DFT results

SevenNet-l3i5 (machine-learned potential) gives EuRu2Si2 in #139 a volume of 17.6 Å^3/atom.
CHGNet 0.3.0 (machine-learned potential) predicts that calcium chromate(VI) in #74 has a volume of 15.0 Å^3/atom. In the lab, CaCrO4 (I41/amd) shows a volume of 13.89 Å³/atom (diffraction).